Calculated properties

ZrSiC2 (No. 160), +3.6% biaxial strain in the (0001) plane by LDA => calculated Eg (direct) 1.113 eV
Cs6OCl4 (No. 167), -1% biaxial strain in the (0001) plane by PBE => calculated Eg (direct) 2.093 eV
AlGaSe2Te (No. 160), on the lattice of ScGaSe2Te by rev-vdW-DF2 => N(E) within ~0.2 eV of EF 0.307 states/eV per atom
spinel CdCr2S4 (Fd-3m), +2.25% biaxial strain in the (001) plane by PBE0 => maximum atom-resolved spin moment 2.879 Bohr magnetons [measured: unstrained CdCr2S4 (normal cubic spinel, Fd-3m): ordered moment = 3 μB (single crystal, for Cr, 2 K, SQUID magnetometry)]
ordered W0.75Mo0.25S0.75Se1.25 (No. 156) by HSE06@PBE => calculated band gap 0.92 eV
CPb2O6 (C2) by MACE-MPA-0+D3(BJ) (machine-learned potential) => bulk modulus 76 GPa
wurtzite ZnS (P63mc), -2.4% biaxial strain in the (0001) plane by HSE06@PBE => calculated band gap 3.46 eV [measured: unstrained ZnS (2H, P63mc): band gap = 3.91 eV (2 K, gap at Gamma)]
Ba2ZrTiO6 (P4/mmm), +3% uniaxial strain along [001] by rigid-ion Morse (force field) (remark: doubtful) => strain energy per atom 8.708 meV/atom, uniaxial tensile stress (negative in compression) 6.420 GPa
In2AsBr (No. 187) by rev-vdW-DF2 => formation enthalpy -0.23 eV per atom
ordered InSe0.5S0.5, nanosheet by PBE+D3 => mean 2D Young's modulus 50.76 N/m
MgScGaO4 (R3m) by MACE-MPA-0+D3(BJ) (machine-learned potential) => lowest optical-branch frequency at the BZ center (negative for an imaginary mode) 115.2 cm^-1
Ta2S5 (No. 12) by r²SCAN => crystallographic density Dx 4.130 g/cm³, ⟨dNN⟩ 2.292 Å, unit-cell parameter a 9.728 Å, unit-cell edge length b 8.312 Å, unit-cell parameter c 6.570 Å, conventional-cell β 127.8 deg